| Formula | Space group | Case | lab value | Functional | Remark | Result |
|---|---|---|---|---|---|---|
| As2CaGa2 | P2/m, no. 10 | - | - | r2SCAN meta-GGA | - | net spin moment 0.00 μ_B/atom |
| SrCuGe | P-6m2 | - | - | r2SCAN meta-GGA | - | calculated electronic band gap 0.00 eV |
| As3BiCd2Si2 | C2, no. 5 | - | - | r2SCAN's bands fitted to HSE06's (with spin-orbit coupling) | - | band-gap energy of the bands employed, from HSE06 with spin-orbit coupling (SOC) 0.52 eV |
| K3In4Bi4 | Immm | - | - | GGA-PBEsol | - | electrical resistivity at 300 K 61.4 μΩ·cm |
| H3Nb4S6Se2 | P-6m2, no. 187 | - | - | r2SCAN+rVV10 | - | b-axis plasma frequency 1.04 eV; plasma frequency for light polarized along c 0.14 eV; largest principal value of the plasma frequency tensor 1.04 eV |
| ilmenite-type ZnGeO3 | R-3 | - | - | HSE06 hybrid DFT | - | calculated minimum direct band gap 4.33 eV; calculated band gap with SOC 4.14 eV |
| yttrium platinum borocarbide | I4/mmm, no. 139 | - | - | r2SCAN meta-GGA | - | rms electron velocity at the Fermi level 5.69 10⁵ m/s; plasma frequency ωp along a 4.98 eV; b-axis plasma frequency 4.98 eV; plasma frequency for light polarized along c 5.16 eV |
| half-Heusler yttrium platinum antimonide | - | (210) face | - | r2SCAN meta-GGA | - | surface energy γ 1.30 J m⁻² |
| Ti2CAs | P63/mmc | - | - | r2SCAN, from the Fermi surface | - | mean intraband plasma frequency 4.17 eV |
| NNbZr | P4/nmm, no. 129 | - | - | GGA-PBEsol | - | K0 215 GPa |
| Ag2Cs2S4Ti | P42/mcm, no. 132 | - | - | r2SCAN's bands fitted to HSE06's (with spin-orbit coupling) | - | HSE06+SOC band gap of the bands used (negative for band overlap) 2.38 eV |
| tungsten digermanide | Pnma, no. 62 | - | - | r2SCAN meta-GGA | - | shear elastic modulus 130 GPa; Young's modulus of elasticity 316 GPa |
| AsCuGa2Te2 | I-4m2, no. 119 | temperature: 300, mass of: As, mass: 124.5 | - | Boltzmann equation in r2SCAN+rVV10, with As's mass set to 124.5 | - | κl,avg (300 K, BTE, r2SCAN, mass of one element modified) 16.80 W/m-K; largest principal value of the r2SCAN BTE lattice thermal conductivity tensor at room temperature with the mass of one element artificially altered 19.06 W/m-K; lowest directional κL at room temperature (r2SCAN, phonon BTE, mass of one element altered) 12.29 W/m-K; ratio of κph along the most conductive direction to that along the least conductive at room temperature with one element assigned a different mass (Boltzmann transport, r²SCAN meta-GGA) 1.55; mean phonon thermal conductivity of the isotopically pure crystal at room temperature from the Boltzmann transport equation in r2SCAN, with the mass of one element altered 17.21 W/m-K; mean relative phonon linewidth at room temperature (BTE, r2SCAN, one element's mass changed) 0.76 % |
| Cd4O5Zn | R3m, no. 160 | - | Cd0.8Zn0.2O (alloy, Fm-3m): optical gap = 2.52 eV (film, Optical gap) | r2SCAN meta-GGA | - | calculated minimum direct band gap 0.13 eV |
| nickel germanate | Fd-3m, no. 227 | - | - | harmonic phonons (r2SCAN+U, with PBEsol+U's Born charges) | - | r2SCAN+U frequency of the lowest zone-center optical mode (imaginary reported as negative) 167 cm^-1; ω_max(Γ) (r2SCAN+U, no LO-TO splitting) 755 cm^-1; lowest phonon frequency at cell-doubling wave vectors (r2SCAN+U, negative if imaginary) 120 cm^-1; largest imaginary phonon frequency (r2SCAN+U, reported as negative, 0 if none) 0 cm^-1; maximum phonon frequency ω_max calculated with r²SCAN+U 770 cm^-1; ⟨ωph⟩ (r2SCAN+U) 386 cm^-1 |
| Al3Ba3Si2 | Cmcm, no. 63 | - | - | r2SCAN meta-GGA | - | shear elastic modulus 30 GPa; Young's modulus of elasticity 72 GPa |
| C2NTi3 | Immm, no. 71 | - | - | r2SCAN, from the Fermi surface | - | mean intraband plasma frequency 5.35 eV |
| HfN4Zr2 | Pnma, no. 62 | - | - | r2SCAN meta-GGA | - | calculated minimum direct band gap 0.13 eV |
| MgPd2Sn2 | Pmmn, no. 59 | - | - | r2SCAN meta-GGA | - | formation energy -0.55 eV per atom |
| HgLi2SnTe4 | I-42m, no. 121 | - | - | r2SCAN+rVV10, without spin-orbit coupling, over all directions | - | CBM effective mass 0.17 m_e |
| alpha-cadmium diphosphide | - | - | CdP2 (phase not stated): band gap = 1.93 eV (approximate) | TASK | - | calculated electronic band gap 2.15 eV |
| Ba2CaRh | C2/m, no. 12 | - | - | r2SCAN+rVV10 | - | K0 13 GPa |
| CsK2O8P2Sc | P-3m1, no. 164 | - | - | HSE06 hybrid DFT | - | calculated minimum direct band gap 6.28 eV |
| InS3Sc | Cmc21, no. 36 | - | - | HSE06+D3 | - | formation energy -1.42 eV per atom |
| As2Cs2Pd | Cmcm, no. 63 | - | - | r2SCAN meta-GGA | - | phononic thermal conductivity κph parallel to the crystallographic a axis at room temperature from the BTE at the r2SCAN level 0.54 W/m-K; κph(300 K) parallel to b from the Peierls–Boltzmann equation at the r²SCAN level 0.39 W/m-K; c-axis lattice thermal conductivity at room temperature from the Boltzmann transport equation with r2SCAN 0.85 W/m-K; r2SCAN BTE mean free path Λ50 at 50% thermal conductivity accumulation at room temperature 7.2 nm; κL (avg., isotopically pure, 300 K, r2SCAN-BTE) 0.60 W/m-K; four-phonon contribution to the total scattering rate of heat-carrying phonons at room temperature (BTE, r2SCAN) 18.7 % |
| CrSi2-type niobium digermanide | - | - | density = 8.2 g/cm³ (CrSi2 type, x-ray density) | r2SCAN meta-GGA | - | mass per unit volume 8.15 g/cm^3; energy relative to competing phases -35 meV per atom; cohesive energy per atom 5.05 eV per atom; D(EF) 0.47 per eV per atom |
| Ba3P4Zn2 | C2/m, no. 12 | - | - | HSE06 hybrid DFT | - | net spin moment 0.00 μ_B/atom |
| LaTeCl | Pnma | - | - | HSE06 hybrid DFT | - | calculated minimum direct band gap 1.51 eV |
| Ga5O12Sc3 | Ia-3d, no. 230 | - | - | r2SCAN meta-GGA | - | K0 182 GPa |
| NTc2 | P63/mmc, no. 194 | - | - | GGA-PBEsol | - | K0 375 GPa |
| Mg3InN | Pm-3m | - | - | r2SCAN meta-GGA | - | K0 77 GPa |
| Si4Y2Zr3 | P21/c, no. 14 | - | - | r2SCAN, for the best-conducting or the mean polarisation | above a zero of ε1 at 1.18 eV that is too damped to count | lowest plasmon energy ħω_p (highest-conductivity or averaged polarization) 16.44 eV |